crystal & space group & case & theory & remark & result & lab value \\
\hline
MgZn2Se3 & P3m1 & - & PBE0 & - & computed band gap E$_{g}$ 3.2 eV & - \\
Ag1 Al9 Cu1 Ir1 & #99 & - & MACE-MPA-0 (machine-learned potential) & - & E$_{f}$ -0.1 eV per atom & - \\
β-Si3N4 & P63/m & started as P63/m & HSE06@PBE & - & computed band gap E$_{g}$ 5.7 eV & Si3N4 (amorphous): band gap = 5.0 eV (approximate value) \\
Mg2Zn5O7 & Cm & - & PBEsol & - & directional harmonic mean hole mass ⟨1/m$_{h}$*⟩⁻¹ 0.622 mₑ & - \\
Nb1 O2 & #136 & on the lattice of RuO2 & LDA & - & lowest Γ-point phonon frequency excluding acoustic modes (imaginary reported as negative) -169.8 cm⁻¹ & - \\
rhodochrosite (manganous carbonate) & - & (10-10) plane strained biaxially by -1.5% & PBE & - & largest on-site spin moment 4.384 Bohr magnetons; strain-induced change in total energy 2.591 meV atom⁻¹; avg. in-plane stress (+ = tension) -2.401 GPa & unstrained MnCO3 (calcite, R-3c): ordered moment = 5 μB (for Mn) \\
O4 Sc1 Ta1 & #119 & on the lattice of YTaO4 & HSE06 & - & computed band gap E$_{g}$ 4.0 eV & - \\
Cs1 Sb1 Se2 & #13 & - & PBE & - & density ρ 4.055 g/cm^3; average nearest-neighbour interatomic distance 2.841 Å; lattice parameter a 7.271 Å; length of lattice vector b 7.278 Å; unit-cell edge length c 13.56 Å; β (conventional cell) 109.6 deg & Cs1 Sb1 Se2 (P21/c): density = 4.92 g/cm³ (direct density measurement) \\
S1 Se1 Zn2 & #115 & +1.5% biaxial strain in the (100) plane & PBEsol & - & lowest Γ-point phonon frequency excluding acoustic modes (imaginary reported as negative) 72.80 cm⁻¹; average ε$_{∞}$ 6.769 & - \\
Fe1 Ni1 Pt2 & #123 & +3% biaxial strain in the (110) plane, other dimensions held & r2SCAN & - & magnetization M 1.3 Bohr magnetons per atom & - \\
Ge3 Hf3 N8 & #6 & - & PBEsol & doubtful: it includes the strain energy of another functional's geometry & E$_{f}$ -0.8 eV per atom & - \\
Hf1 O4 Zr1 & #115 & at 2 GPa & PET-OMat-S (machine-learned potential) & without LO-TO splitting & ω$_{max}$(Γ) 647 cm⁻¹ & - \\
zinc-blende CdSe & - & -0.5% uniaxial strain along [110] & bond-order (force field) & - & atomic volume 28 Å^3/atom & unstrained CdSe (P63mc): volume = 28.05 Å³/atom (diffraction) \\
Ge5 Si4 Sn1 & #82 & - & AM05 & - & directional harmonic mean hole mass ⟨1/m$_{h}$*⟩⁻¹ 0.123 mₑ & - \\
K2TeBrF6 & Fm-3m & at 2 GPa & MACE-MPA-0 (machine-learned potential) & - & atomic volume 21 Å^3/atom & - \\
In1 O7 V1 Y2 & #8 & - & PET-OMat-S+D3(BJ) (machine-learned potential) & - & lowest Γ-point phonon frequency excluding acoustic modes (imaginary reported as negative) 86.33 cm⁻¹ & - \\
layered perovskite Sr$_{2}$RuO$_{4}$ & - & - & PBE & - & average DOS within approximately ±0.2 eV of the Fermi level 0.508 states/eV per atom; degree of spin polarisation around E$_{F}$ 9.49 %; largest on-site spin moment 0.191 Bohr magnetons & - \\
Hf1 O6 Sr2 Ti1 & #123 & - & r2SCAN & doubtful: it includes the strain energy of another functional's geometry & E$_{f}$ -3.6 eV per atom & - \\
Ga2AlN3 & P3m1 & +1.6% biaxial strain in the (10-10) plane & HSE06@PBE & - & computed band gap E$_{g}$ 3.4 eV & Ga2AlN3 (alloy, P63mc): band gap = 4.09 eV (film, photoluminescence peak) \\
CdGa2SnO6 & P-3m1 & -2% biaxial strain in the (0001) plane & PBE+D3(BJ) & - & lattice parameter a 3.187 Å; unit-cell edge length c 14.14 Å; density ρ 6.227 g/cm^3; average nearest-neighbour interatomic distance 1.963 Å; minimum first-shell distance around Cd 2.275 Å; longest Cd–neighbour distance in the first coordination sphere 2.275 Å & - \\
In3AgSn & Cm & - & SCAN & doubtful: it includes the strain energy of another functional's geometry & E$_{f}$ 0.1 eV per atom & - \\
In1 Se1 & #225 & on the lattice of InTe & PBEsol & - & average DOS within approximately ±0.2 eV of the Fermi level 0.609 states/eV per atom; Fermi-surface average of v$_{F}$ 6.934 10⁵ m/s; elastic stiffness coefficient c$_{11}$ 22.11 GPa; elastic stiffness coefficient c$_{12}$ 27.01 GPa; elastic stiffness coefficient c$_{44}$ 17.94 GPa & - \\
Ge3 N8 Sn3 & #5 & -0.5% uniaxial strain along [100] & r2SCAN & - & directional harmonic mean hole mass ⟨1/m$_{h}$*⟩⁻¹ 1.532 mₑ; strain-induced change in total energy 0.237 meV atom⁻¹; tension-positive uniaxial stress -0.890 GPa & - \\
Cu2 Ga1 O4 Sc1 & #164 & - & AM05 & - & elastic stiffness coefficient c$_{33}$ 432.7 GPa; elastic stiffness coefficient c$_{44}$ 23.49 GPa; Poisson's ratio (Hill) 0.349; polycrystalline longitudinal sound velocity 6.356 km/s; shear sound speed (polycrystalline) 3.061 km/s; Debye temperature derived from elastic moduli 449.6 K & - \\